Computed values

DFT-r2SCAN run on ZnSe (P63/mmc) finished: formation enthalpy = -0.52 eV atom⁻¹ [expt.: ZnSe (F-43m): formation enthalpy -170 kJ/mol (give or take 0.022, at room temperature, by oxide-melt solution calorimetry)]
HSE06+D3 run on O1-NiO2, uniaxial strain ε = -0.8% along [1-100] (remark: doubtful: two programs disagree under rVV10) finished: unit cell dimension c = 4.598 angstrom